First-principles data

| formula | space group | theory | bulk modulus (Reuss bound) at 300 K calculated with r²SCAN [GPa] | measured |
|---|---|---|---|---|
| ScNb3O6 | P6322 | r2SCAN, Reuss's bound at 300 K | 163.0 | - |
| manganese cobalt arsenide (MnCoAs) | F$\bar{4}$3m | r2SCAN, Reuss's bound at 300 K | 113.9 | - |
| Ti$_{2}$CoCu intermetallic | Fm$\bar{3}$m | r2SCAN, Reuss's bound at 300 K | 143.0 | - |
| Suzuki-type Li$_{6}$MgBr$_{8}$ | Fm$\bar{3}$m | r2SCAN, Reuss's bound at 300 K | 20.2 | - |
| Co$_{4}$RhIr intermetallic | P4/mmm | r2SCAN, Reuss's bound at 300 K | 217.3 | - |
| copper silver zinc silicide (Cu$_{2}$Ag$_{6}$Zn$_{3}$Si$_{2}$) | I$\bar{4}$3m | r2SCAN, Reuss's bound at 300 K | 98.8 | - |
| lithium calcium aluminum oxide (LiCa$_{3}$Al$_{6}$O$_{12}$) | P6$_{3}$mc | r2SCAN, Reuss's bound at 300 K | 50.1 | - |
| Zn2SiO4 | I-42d | r2SCAN, Reuss's bound at 300 K | 147.3 | - |
| sillimanite (Al$_{2}$SiO$_{5}$) | - | r2SCAN, Reuss's bound at 300 K | 164.1 | bulk modulus 171 GPa (sillimanite, 300 K) |
| Al3O3N | P63/m | r2SCAN, Reuss's bound at 300 K | 169.9 | - |
| sodium nitride (NaN$_{3}$) | I4/mcm | r2SCAN, Reuss's bound at 300 K | 26.0 | NaN3 (C2/m): bulk modulus 17.56 GPa (equation of state) |
| scandium aluminum oxide (ScAlO$_{3}$) | Pbcn | r2SCAN, Reuss's bound at 300 K | 144.9 | ScAlO3 (orthorhombic perovskite, Pnma): bulk modulus 218 GPa (298 K) |
| Rb2Ba2Mg7Ga4F24 | P-3m1 | r2SCAN+rVV10, Reuss's bound at 300 K | 29.8 | - |
| Ti3Co2Cd | Fd-3m | r2SCAN, Reuss's bound at 300 K | 131.6 | - |
| cobalt telluride (Co$_{5}$Te$_{8}$) | P$\bar{3}$m1 | r2SCAN, Reuss's bound at 300 K | 53.9 | - |
| Y$_{4}$Co$_{3}$Ga$_{16}$ intermetallic | P4/mmm | r2SCAN, Reuss's bound at 300 K | 91.0 | - |
| zinc beryllium telluride (ZnBe$_{2}$Te$_{3}$) | Cmc2$_{1}$ | r2SCAN, Reuss's bound at 300 K | 53.5 | - |
| LaBeB3O7 | Pc | r2SCAN, Reuss's bound at 300 K | 167.8 | - |
| spinel MnSc$_{2}$S$_{4}$ | - | r2SCAN, Reuss's bound at 300 K | 74.4 | - |
| Zn2Sc2O5 | R3m | r2SCAN, Reuss's bound at 300 K | 155.0 | - |
| LaSiBO$_{5}$ stillwellite | P3$_{1}$ | r2SCAN, Reuss's bound at 300 K | 145.4 | - |
| YPtSbO$_{6}$ | P312 | r2SCAN, Reuss's bound at 300 K | 152.9 | - |
| osmium rhodium silicide (Os$_{7}$RhSi$_{8}$) | R3 | r2SCAN, Reuss's bound at 300 K | 202.4 | - |
| LiTb$_{4}$Ga$_{6}$Al$_{6}$ intermetallic | Im$\bar{3}$m | r2SCAN, Reuss's bound at 300 K | 69.1 | - |
| beta-Sr$_{2}$SiO$_{4}$ | P2$_{1}$/c | r2SCAN, Reuss's bound at 300 K | 86.0 | - |
| sodium lithium phosphide (NaLi$_{11}$P$_{4}$) | P3m1 | r2SCAN+rVV10, Reuss's bound at 300 K | 35.7 | - |
| gamma-TiCu | P4/nmm | r2SCAN, Reuss's bound at 300 K | 138.7 | - |
| FeAlN2 | P-4m2 | r2SCAN, Reuss's bound at 300 K | 185.6 | - |
| Nd$_{4}$Zn$_{12}$PbSnGe$_{4}$ | Pmm2 | r2SCAN, Reuss's bound at 300 K | 70.6 | - |
| titanium cobalt boride (TiCoB) | Cmcm | r2SCAN, Reuss's bound at 300 K | 196.5 | - |
| Zr2Rh6B | Fm-3m | r2SCAN, Reuss's bound at 300 K | 228.1 | - |
| Ag$_{4}$Zn intermetallic | Pnma | r2SCAN, Reuss's bound at 300 K | 93.7 | - |